Simulation summary

Compound  Symmetry  System  Functional  Volume [Å³/atom]  lab value
La2O2PSbZn2  P4mm  -1.5% [100] uniaxial strain  r2SCAN  19.6  -
potassium silver fluoride KAgF6  R-3m  pressure: 3 GPa  LDA  12.4  -
Hf2Ta2C3  I4/mmm  -  PBEsol  13.0  -
half-Heusler GePdTi  -  ε_biax = -1.5% in the (110) plane  revPBE0  17.0  unstrained GePdTi (P-62m): volume = 15.52 Å³/atom (293 K, diffraction)
ordered RaSr0.5Ca0.5Br4  C2/m  -  HSE06  36.6  -
1T-niobium ditelluride  P-3m1  -  HSE06+D3(BJ)  23.9  NbTe2 (C2/m): volume = 26.20 Å³/atom (diffraction)
hafnium digermanide  Cmcm  -  HSE06  17.8  volume = 18.03 Å³/atom (diffraction)
tungsten titanium carbide W3TiC4  Amm2  -  PET-MAD-S 1.6 (machine-learned potential)  10.5  -
TiRuPtAl intermetallic  I-4m2  -  HSE06  14.2  -
AuInSn intermetallic  Ima2  -  PBEsol  22.3  -
Y3PtAl3Sn2  P-62m  -  optB88-vdW  22.1  -
BaRuGa3 intermetallic  I4mm  -  r2SCAN  23.5  -
WAgGa intermetallic  P4/nmm  -  HSE12  16.2  -
L12 TaCo3  Pm-3m  +1.6% biaxial strain in the (111) plane  PET-MAD-S 1.6 (machine-learned potential)  12.0  unstrained TaCo3 (Pm-3m): volume = 12.36 Å³/atom (diffraction)
yttrium silver telluride Y2Ag2Te  P-6m2  -  HSE06  26.7  -
ordered Mg0.5Zn0.5Pt  P4/mmm  -  LDA  14.1  -
2H-germanium  -  -1.5% [1-100] uniaxial strain  GFN1-xTB (tight binding)  24.2  unstrained Ge (Fd-3m): volume = 22.63 Å³/atom (diffraction)
GaAlN2  R-3m  at 9 GPa  PBEsol  8.6  -
BrMgS2Sb  C2/m  -  PET-OMat-S (machine-learned potential)  24.3  -
MoRu7 intermetallic  P-6m2  -  WC  13.7  -
strontium zirconium lead oxide Sr2ZrPbO6  Pm  -  r²SCAN+rVV10  18.7  -
MgPt5 intermetallic  Cmmm  +1.5% [100] uniaxial strain  HISS  15.0  -
HfSn2 intermetallic  I4/mmm  -  r²SCAN+rVV10+SOC  22.2  -
ordered Cs1.5Rb0.5AuP  Pm  ε_biax = -1.5% in the (001) plane  r²SCAN-L  33.7  -
K3InI4  I4/mmm  -  r2SCAN  44.1  -
LaAgO  P4/nmm  -  HISS  21.8  -
Al4N3Sb  Cm  -  PBEsol  14.8  -
rock-salt tantalum monocarbide  -  ε_biax = -1.6% in the (110) plane  HSE06  10.8  unstrained TaC (Fm-3m): volume = 11.04 Å³/atom (diffraction)
LaCu4In intermetallic  F-43m  -  r²SCAN+D3(BJ)  16.2  -
ordered Ga0.8Al0.2P0.6Sb0.4  R3m  -  PBEsol  23.4  -
CsKPH  P3m1  -  HSE06  33.0  -
gallium aluminum nitride Ga5AlN6  Cmmm  -  PBEsol  9.2  -